First-principles data

Task: estimate the SCAN result for BaMn2Bi2 (space group I4/mmm) (remark: not the ground state).
Answer: net spin moment 1.75 μB/atom

Task: estimate the AM05 result for tetragonal La4InSnSi4 (space group P4/m, no. 83) (remark: doubtful: it includes the strain energy of another functional's geometry).
Answer: ΔE_f -0.72 eV per atom

Q: What does PBE+D3(BJ) give for trigonal Nb2W2S3Se5 (space group P3m1, no. 156)?
A: The unit-cell edge length a is 3.296 Å, the length of lattice vector c is 24.91 Å, the density ρ is 7.399 g/cc and the mean nearest-neighbor separation is 2.500 Å.

Q: What does PET-OMat-S (machine-learned potential) give for hexagonal delafossite ScCuO2 (-0.8% biaxial strain in the (0001) plane)?
A: The V/N is 12.9 Å³ per atom.
Experiment gives unstrained ScCuO2 (P63/mmc) a volume of 12.78 Å³/atom (11 K, diffraction).

Task: estimate the r2SCAN result for HInO2 (space group Pnnm) (on the lattice of HGaO2).
Answer: mean nearest-neighbor separation 1.368 Å and average In-site bond length (6 nearest neighbors) 2.031 Å

Task: estimate the PBEsol result for orthorhombic Tl2ClI (space group Amm2, no. 38) (-4.5% uniaxial strain along [100]).
Answer: unit-cell edge length a 4.682 Å, b lattice parameter 4.651 Å, length of lattice vector c 12.34 Å, density ρ 7.059 g/cc, mean nearest-neighbor separation 3.072 Å and minimum first-shell distance around Cl 2.917 Å

Q: What does LDA give for orthorhombic Fe2MnPd3Ni2 (space group Pmmm, no. 47) (remark: not the ground state)?
A: The net spin moment is 1.17 μB/atom.

Q: What does PET-MAD-S 1.6 (machine-learned potential) give for orthorhombic SnGe7 (space group Pmm2, no. 25)?
A: The ΔE_f is 0.02 eV per atom.

Q: What does r2SCAN give for HfMoSi2C4 (space group P3m1) (-1% biaxial strain in the (0001) plane)?
A: The unit-cell edge length a is 3.192 Å, the length of lattice vector c is 11.02 Å, the density ρ is 6.465 g/cc, the mean nearest-neighbor separation is 1.939 Å, the minimum first-shell distance around Hf is 2.072 Å and the largest Hf–ligand distance in the first coordination shell is 2.233 Å.

Task: estimate the PET-OMat-S (machine-learned potential) result for orthorhombic Fe2CoPd (space group Pmmm, no. 47).
Answer: V/N 12.8 Å³ per atom

Q: What does r2SCAN give for monoclinic Mg2CdHgTe4 (space group Cm, no. 8)?
A: The calculated direct gap E_g,dir is 1.474 eV.

Task: estimate the B3LYP result for cubic Al3InP4 (space group P-43m, no. 215) (+0.5% uniaxial strain along [001]).
Answer: calculated direct gap E_g,dir 3.025 eV

Task: estimate the PBE result for trigonal MgZnO2 (space group P3m1, no. 156).
Answer: calculated band gap 1.82 eV
Experimentally, Mg0.5Zn0.5O (alloy) has a band gap of 4.5 eV (film, metastable solid solution).

Task: estimate the rev-vdW-DF2 result for trigonal PbCdSe2 (space group P3m1, no. 156).
Answer: directionally averaged hole effective mass (harmonic mean) 0.737 m_0

Q: What does HSE06@PBE give for rhombohedral MgCdS2 (space group R-3m, no. 166)?
A: The calculated direct gap E_g,dir is 2.572 eV.

Q: What does PBEsol give for monoclinic TiIrCo2Si4 (space group Pm, no. 6)?
A: The density of states within about 0.2 eV of the Fermi energy is 0.706 states/eV per atom.